DFT (r2SCAN) gives Cr8Rh (I4/mmm, No. 139) a volume of 13.2 Å³/atom.

DFT (r2SCAN) gives Hf3Al (Cmcm, No. 63) a volume of 20.8 Å³/atom.

DFT (r2SCAN) gives Na2Cu3O6 (C2/m) a volume of 11.7 Å³/atom.

DFT (r2SCAN) gives SrLaAl4 (R-3m) a volume of 22.8 Å³/atom.

r²SCAN+rVV10 predicts that Rb4Au6Se3S2 (P-62c, No. 190) has a volume of 29.2 Å³/atom.

In the lab, YMoB4 (Pbam) shows a volume of 10.51 Å³/atom (diffraction). r²SCAN+rVV10 predicts that YMoB4 (Pbam, No. 55) has a volume of 10.5 Å³/atom.

DFT (r2SCAN) predicts that Ho3Cu7Si4 (C2/m) has a volume of 15.3 Å³/atom.

In the lab, PbZrO3 (Pbam) shows a volume of 14.27 Å³/atom (100 K, diffraction). DFT (r2SCAN) predicts that PbZrO3 (I4/m, No. 87) has a volume of 17.3 Å³/atom.

DFT (r2SCAN) gives Hf24Ge15Bi (Imm2, No. 44) a volume of 19.0 Å³/atom.

DFT (r2SCAN) gives Al72PO72N23 (P3m1) a volume of 9.2 Å³/atom.

Experimentally, Y6FeSb2 (P-62m) has a volume of 26.85 Å³/atom (diffraction). DFT (r2SCAN) predicts that Y6FeSb2 (P-62m, No. 189) has a volume of 27.6 Å³/atom.

When MgCuSb (F-43m) is measured, the volume is 19.55 Å³/atom (diffraction). DFT (r2SCAN) gives half-Heusler MgCuSb (F-43m) a volume of 19.7 Å³/atom.

In experiments on Ca2CdAs2 (Cm), the volume is 25.00 Å³/atom (296 K, diffraction). DFT (r2SCAN) predicts that Ca2CdAs2 (Cm, No. 8) has a volume of 25.0 Å³/atom.

DFT (r2SCAN) predicts that Ta2W3Mo4 (P-3m1, No. 164) has a volume of 16.1 Å³/atom.

DFT (r2SCAN) predicts that MgAg4In (C2/m, No. 12) has a volume of 18.2 Å³/atom.

r²SCAN+rVV10 gives LiMgPdSb (F-43m, No. 216) a volume of 17.5 Å³/atom.

DFT (r2SCAN) predicts that BaLa2O4 (Pnma, No. 62) has a volume of 18.0 Å³/atom.

r²SCAN+U predicts that Ca3Co16SnO32 (R3m, No. 160) has a volume of 11.2 Å³/atom.

Experimentally, Cs2O2 (Immm) has a volume of 26.11 Å³/atom (diffraction). r²SCAN+rVV10 predicts that Cs2O2 (Immm, No. 71) has a volume of 25.4 Å³/atom.

Experimentally, I (Cmce) has a volume of 41.15 Å³/atom (100 K, diffraction). r²SCAN+rVV10 gives orthorhombic I (Cmce) a volume of 40.7 Å³/atom.

hybrid DFT (HSE06) predicts that In4TiO8 (C2/m, No. 12) has a volume of 13.9 Å³/atom.

r²SCAN+rVV10 gives Nb3Te (Pm-3n) a volume of 18.1 Å³/atom.

r²SCAN+rVV10 predicts that GeTe2 (P2_1/c, No. 14) has a volume of 35.9 Å³/atom.

DFT (r2SCAN) gives HfTi3Si2 (Fmm2, No. 42) a volume of 16.3 Å³/atom.